Calculated properties

Crystal  Space group  Method  Volume per atom [Å^3/atom]  expt.
CuMg4O5  I4/m  r2SCAN+rVV10  9  -
SnTi3NiMgO10  P-1, No. 2  HSE06  12  -
V2O5  P4122, No. 91  HSE06  18  V2O5 (Pmmn): volume = 12.91 Å³/atom (diffraction)
Ta6SeS2  Pmmn, No. 59  r2SCAN+rVV10  18  -
Al2Co  Fm-3m, No. 225  r²SCAN  15  -
ScYGe3  P63/mmc, No. 194  r²SCAN  21  -
NiSeO4  Cmcm, No. 63  r2SCAN+rVV10  11  volume = 11.58 Å³/atom (diffraction)
half-Heusler NbRuSb  F-43m  r²SCAN  19  -
ZnMg3CaO5  R3m, No. 160  r2SCAN+rVV10  10  -
As23Se2S24Br23  P1  HSE06+D3  25  -
Sc2CI  P63/mmc, No. 194  r2SCAN+rVV10  19  -
A15 Nb3Ge  Pm-3n  r²SCAN  17  volume = 17.25 Å³/atom (diffraction)
Mn2As  Pm, No. 6  r²SCAN  15  Mn2As (P4/nmm): volume = 14.86 Å³/atom (diffraction)
Zr4Te9  R-3m, No. 166  r2SCAN+rVV10  31  -
Cu2SrSi  Cmcm, No. 63  r²SCAN  19  -
Sc6NbTe7I7  P321  r2SCAN+D4  35  -